{"formula": "(010)-oriented Zn2SSe surface", "sg": "Cm, monoclinic", "case": "3.9-Å-thick slab", "xc": "MACE-MPA-0 (machine-learned potential)", "surface energy per unit area [J/m^2]": 0.25}
{"formula": "Pt3Se4Te2", "sg": "P3m1, trigonal", "case": "Fe substitutional on Pt (Fe_Pt) (site 3 of 3), substitution level 1/12", "xc": "rev-vdW-DF2", "density of states N(E) averaged over approximately EF ± 0.4 eV [states/eV per atom]": 0.363, "spin polarization P close to the Fermi level [%]": -11.14, "net spin magnetization integrated over the cell [μB]": 0.618, "largest local spin magnetic moment μ_spin [μB]": 0.701}
{"formula": "(11-20)-oriented HfTiN2 surface", "sg": "P-6m2, hexagonal", "case": "9.1-Å-thick slab", "xc": "DFT-PBEsol", "surface energy per unit area [J/m^2]": 2.94}
{"formula": "(11-20)-oriented AgHF2 surface", "sg": "R-3m, rhombohedral", "case": "5.6-Å-thick slab", "xc": "DFT-PBEsol", "calculated lowest direct band-gap energy E_dir [eV]": 2.010}
{"formula": "perovskite MgGeO3", "xc": "HSE06@PBE", "calculated lowest direct band-gap energy E_dir [eV]": 4.824, "expt.": "MgGeO3 (Pbca): optical gap 5.68 eV (polycrystal, 295 K, diffuse reflectance)"}
{"formula": "1T-SnSe2", "sg": "P-3m1", "case": "sheet, 2 layers", "xc": "r2SCAN+rVV10", "calculated lowest direct band-gap energy E_dir [eV]": 1.215, "expt.": "bulk SnSe2 (CdI2 type, P-3m1): smallest direct gap 1.97 eV (single crystal, 77 K, allowed direct transitions, optical absorption edge)"}
{"formula": "(010)-oriented W5Mo surface", "sg": "Cmmm, orthorhombic", "case": "4.5-Å-thick slab", "xc": "DFT-PBE", "WF [eV]": 4.54}
{"formula": "(110)-oriented Mo2Cr surface", "sg": "I4/mmm, tetragonal", "case": "8.7-Å-thick slab", "xc": "DFT-PBE", "remark": "doubtful", "surface energy per unit area [J/m^2]": 2.78}
{"formula": "GeSb2Se2Te2", "sg": "R3m, rhombohedral", "xc": "PBE+rVV10L", "remark": "doubtful: it includes the strain energy of another functional's geometry", "formation energy per atom [eV per atom]": -0.17}
{"formula": "Fe2Pt8CoNi5", "sg": "I-42m, tetragonal", "xc": "SevenNet-l3i5 (machine-learned potential)", "average volume per atom [Å^3/atom]": 13.3}
{"formula": "CaF2", "sg": "Fm-3m", "case": "Se substituting for F, 1 in 16", "xc": "DFT-PBEsol", "remark": "doubtful: the cells may differ in a second way, such as a distortion that only some of them made, so their differences needn't come from the stated change", "ΔE_sub [eV]": 8.38}
{"formula": "Ga3Al2InN6", "sg": "P31m, trigonal", "xc": "DFT-PBE", "me* [m_e]": 0.21}
{"formula": "HfTiSi4", "sg": "F222", "xc": "DFT-PBE", "density of states N(E) averaged over approximately EF ± 0.2 eV [states/eV per atom]": 0.352}
{"formula": "(100)-oriented SrSbBr surface", "sg": "Fdd2, orthorhombic", "case": "3.7-Å-thick slab", "xc": "PBE0@PBE", "remark": "doubtful: the cells may differ in a second way, such as a distortion that only some of them made, so their differences needn't come from the stated change", "calculated lowest direct band-gap energy E_dir [eV]": 2.945}
{"formula": "SrLaBi", "sg": "I4/mmm, tetragonal", "xc": "PET-MAD-S 1.6 (machine-learned potential)", "average volume per atom [Å^3/atom]": 36.3}
{"formula": "PbSnO2", "sg": "Imma", "case": "(110) surface, 5.9 Å film", "xc": "DFT-PBE", "conduction band minimum below the vacuum level [eV]": 3.21}
{"formula": "(100)-oriented Ca2Sb surface", "sg": "I4/mmm, tetragonal", "case": "7.1-Å-thick slab", "xc": "DFT-PBEsol", "WF [eV]": 3.02}
{"formula": "MoSSe", "sg": "P-6m2, hexagonal", "case": "As substitutional on S (As_S), substitution level 1/8", "xc": "PET-OMAD-S+D3(BJ) (machine-learned potential)", "ΔE_sub [eV]": 1.55}
{"formula": "In3Ga5Se8", "sg": "Cm, monoclinic", "xc": "PET-OMAD-S+D3(BJ) (machine-learned potential)", "average volume per atom [Å^3/atom]": 24.6}
{"formula": "(11-20)-oriented SnGeSSe surface", "sg": "R3m, rhombohedral", "case": "6.0-Å-thick slab", "xc": "DFT (LDA)", "conduction band minimum below the vacuum level [eV]": 4.41}
{"formula": "(110)-oriented ZrPtGe surface", "sg": "F-43m, cubic", "case": "8.7-Å-thick slab", "xc": "DFT-PBEsol", "⟨dNN⟩ [Å]": 2.575, "extent of the slab's atomic coordinates along the surface normal [Å]": 6.522, "minimum interatomic distance [Å]": 2.520}
{"formula": "(11-20)-oriented Y3C2I surface", "sg": "P-3m1, trigonal", "case": "7.5-Å-thick slab", "xc": "HSEsol", "calculated bandgap [eV]": 1.05}
{"formula": "TiN", "sg": "I4/mmm, tetragonal", "case": "neutral N interstitial (N_i), (001)-oriented, in-plane biaxial strain of -4.5%, supercell size 32 atoms", "xc": "DFT-PBEsol", "density of states N(E) averaged over approximately EF ± 0.4 eV [states/eV per atom]": 0.333}
{"formula": "(11-20)-oriented TaVC surface", "sg": "P3m1, trigonal", "case": "4.5-Å-thick slab", "xc": "DFT-PBE", "remark": "doubtful: it includes the strain energy of another functional's geometry", "surface energy per unit area [J/m^2]": 3.36}
{"formula": "(101)-oriented beta-Sn surface", "case": "22.7-Å-thick slab", "xc": "DFT-PBE", "⟨dNN⟩ [Å]": 2.997, "extent of the slab's atomic coordinates along the surface normal [Å]": 19.67, "minimum interatomic distance [Å]": 2.960}
{"formula": "Ba3Au2", "sg": "R-3, rhombohedral", "xc": "DFT-PBE", "density of states N(E) averaged over approximately EF ± 0.4 eV [states/eV per atom]": 0.783}
{"formula": "(100)-oriented CsBaI3 surface", "sg": "Pnma, orthorhombic", "case": "9.1-Å-thick slab", "xc": "DFT-r2SCAN", "surface energy per unit area [J/m^2]": 0.13}
{"formula": "ZrGeO4", "sg": "Cmmm, orthorhombic", "xc": "DFT-PBE", "average volume per atom [Å^3/atom]": 11.5, "expt.": "ZrGeO4 (I41/a): volume 10.41 Å³/atom (diffraction)"}
{"formula": "SnCuO2", "sg": "P4mm", "case": "sheet, 2 layers", "xc": "PBE+U", "WF [eV]": 5.13}
{"formula": "diamond cubic Si", "sg": "Fd-3m", "xc": "WC", "average volume per atom [Å^3/atom]": 20.1, "expt.": "volume 20.02 Å³/atom (diffraction)"}
{"formula": "Na4PtO4", "sg": "I4/m", "xc": "DFT-PBE", "remark": "doubtful: a missing or small moment may come from starting with too little spin, or none", "density of states N(E) averaged over approximately EF ± 0.4 eV [states/eV per atom]": 0.732}
{"formula": "As2Te3", "case": "neutral Te-on-As antisite in a sheet, 30-atom cell", "xc": "DFT-r2SCAN", "remark": "doubtful", "conduction band minimum below the vacuum level [eV]": 3.96}